| Compound | Symmetry | System | Functional | Remark | Result | expt. |
|---|---|---|---|---|---|---|
| In7P6As | Cm | - | DFT (PBEsol) | - | bulk modulus B 65 GPa | - |
| Ge3Sn3N8 | Pm | +2% uniaxial strain along [001] | DFT (PBE) | doubtful | direction-averaged hole mass m$_h$ (harmonic mean) 3.071 mₑ | - |
| SnSi$_2$O$_6$ | #5 | - | WC | - | CBM effective mass 0.54 mₑ | - |
| ordered Sn$_{0.7}$Si$_{0.3}$ | #44 | -1% biaxial strain parallel to (001) | DFT (PBEsol) | - | atomic volume 24 Å³/atom | - |
| CuInW2O8 | C2/c | - | DFT (PBEsol) | - | maximum first-shell bond length around copper 2.324 Å | - |
| IrAl$_5$ | #167 | - | DFT (PBEsol) | - | density of states N(E) averaged over approximately E$_F$ ± 0.4 eV 0.412 states/eV per atom | - |
| CsMnSb | #129 | - | PET-OMat-S (machine-learned potential) | - | G$_H$ 8.93 GPa; E$_{Hill}$ 22.86 GPa; Poisson's ratio (Hill) 0.279; polycrystalline longitudinal sound velocity 2.466 km s⁻¹; isotropic aggregate V$_S$ 1.364 km s⁻¹; Debye temperature from elastic constants 137.4 K | - |
| inverse perovskite Ca$_3$PbO | - | - | CHGNet 0.3.0 (machine-learned potential) | - | atomic volume 23 Å³/atom | volume 22.77 Å³/atom (diffraction) |